DFT results

- cubic Li2CdSi (F-43m, no. 216): r²SCAN elastic shear modulus 40 GPa, elastic modulus (E) 96 GPa
- orthorhombic CuTcOCl3 (Pmmn, no. 59): r2SCAN+rVV10 ΔE_f -0.99 eV per atom
- orthorhombic NaInF4 (Cmmm, no. 65): HSE ΔE_f -2.74 eV per atom
- tetragonal USnP2 (P4/nmm, no. 129): GGA-PBE theoretical density 7.76 g/cm^3, decomposition energy (negative if stable) 246 meV atom⁻¹, cohesive energy per atom 4.48 eV per atom, density of states at the Fermi level 1.69 per eV per atom
- CoGa2 (Cmmm): GGA-PBE theoretical density 7.45 g/cm^3, decomposition energy (negative if stable) -12 meV atom⁻¹, cohesive energy per atom 3.69 eV per atom, density of states at the Fermi level 0.43 per eV per atom
- monoclinic Mg5Co2O7 (C2/m, no. 12): r2SCAN+U net magnetization 0.00 μ_B/atom
- KTaB2O6 (Pmn21): GGA-PBE theoretical density 3.97 g/cm^3, cohesive energy per atom 6.60 eV per atom
- tetragonal KTlTe2 (I-4, no. 82): GGA-PBEsol net magnetization 0.00 μ_B/atom
- orthorhombic K3PdAs (Cmcm, no. 63): GGA-PBE ΔE_f -0.25 eV per atom
- hexagonal LiBa4AsSe3 (P63/mmc, no. 194): r²SCAN net magnetization 0.00 μ_B/atom
- orthorhombic bismuth selenide (Pnma, no. 62): a Pourbaix diagram (r2SCAN+rVV10, with tabulated energies of ions and oxides) worst-case fractional loss of atoms except O and H by dissolution or volatilisation at pH 1 for potentials from −0.7 to 0.7 V 100 %, volume ratio of oxygen-containing solid products to the parent phase at its least stable potential between −0.7 and 0.7 V at pH 1 0.0, max. ΔG_pbx (pH 1, −0.7 to 0.7 V) 0.71 eV per atom
- rhombohedral Sc6NpO12 (R-3, no. 148): GGA-PBEsol volume per atom 11.6 Å³ per atom
- orthorhombic bromosilane (Cmc21, no. 36): r2SCAN+D4 theoretical density 2.10 g/cm^3, decomposition energy (negative if stable) -8 meV atom⁻¹
- MnVO4 (C2/c): r2SCAN+U maximum local magnetic moment 3.33 μ_B, μ_0M 0.00 T, ferromagnetic stabilization energy relative to the lowest competing magnetic order -2 meV per magnetic atom
- cubic YGaF6 (Fm-3m, no. 225): r2SCAN0 calculated electronic band gap 10.41 eV
- defect chalcopyrite ZnGa2Se4 (I-4): rev-vdW-DF2 theoretical density 5.10 g/cm^3, decomposition energy (negative if stable) -26 meV atom⁻¹ [measured: density = 5.21 g/cm³ (defect chalcopyrite, structure assignment uncertain)]
- tetragonal YbB2C2 (P4/mbm, no. 127): r²SCAN theoretical density 7.15 g/cm^3, decomposition energy (negative if stable) 7 meV atom⁻¹, cohesive energy per atom 6.43 eV per atom, density of states at the Fermi level 0.71 per eV per atom
- tetragonal GdYb2Mg2 (I4/mmm, no. 139): GGA-PBE net magnetization 0.00 μ_B/atom
- hexagonal KZnP (P63/mmc, no. 194): HSE ΔE_f -0.53 eV per atom
- tetragonal Ta2MoB2 (P4/mbm, no. 127): GGA-PBE theoretical density 13.01 g/cm^3, decomposition energy (negative if stable) -52 meV atom⁻¹, cohesive energy per atom 7.73 eV per atom, density of states at the Fermi level 0.23 per eV per atom
- Na2CoS2 (Ibam): HSE ΔE_f -1.07 eV per atom
- Ti2Br3F3 (Amm2): HSE calculated minimum direct band gap 2.50 eV
- Ca3CuOsO6 (R-3c): r²SCAN net magnetization 0.00 μ_B/atom
- monoclinic FeB3 (C2/m, no. 12): r²SCAN theoretical density 4.94 g/cm^3, decomposition energy (negative if stable) 41 meV atom⁻¹, cohesive energy per atom 5.90 eV per atom, density of states at the Fermi level 0.27 per eV per atom